First-principles data

Ge4 Ru1 in #152 by HSE06 => calculated E_g 0.00 eV
GaAl3BAs5 in R3m by GFN1-xTB (tight binding) => volume per atom 20.4 Å3/atom
ordered AlSe0.25S0.75 in #8 by PET-MAD-S 1.6+D3(BJ) (machine-learned potential) => bulk modulus B_0 35 GPa
PF3 in P63, at 3 GPa by DD-r²SCANH => calculated E_g 10.25 eV
CsMg2Sn2As3 in Pmmm by r2SCAN => density of states N(E) averaged over approximately E_F ± 0.2 eV 0.155 states/eV per atom
ordered Sc0.5Ga0.5N in #156, pressure: 1.5 GPa by PBEsol => volume per atom 12.7 Å3/atom
Bi1 Sb1 Sc2 in #156, P3m1 configuration, 12% heteroatomic pairs by r2SCAN => volume per atom 26.6 Å3/atom
Ca5 Mn5 O13 in #83 by r2SCAN (remark: not the ground state) => volume per atom 11.3 Å3/atom
C1 Hf2 N1 Nb2 in #156 by WC (remark: doubtful: it includes the strain energy of another functional's geometry) => formation energy per atom -0.88 eV atom⁻¹
pyrite-type platinum dibismuthide by rev-vdW-DF2 => volume per atom 27.0 Å3/atom [lab value: volume = 25.08 Å³/atom (diffraction)]
Ni1 O3 Pt1 in #148 by MACE-MPA-0 (machine-learned potential) => bulk modulus B_0 196 GPa
molybdenum triboride in #166 by SevenNet-l3i5 (machine-learned potential) => volume per atom 8.5 Å3/atom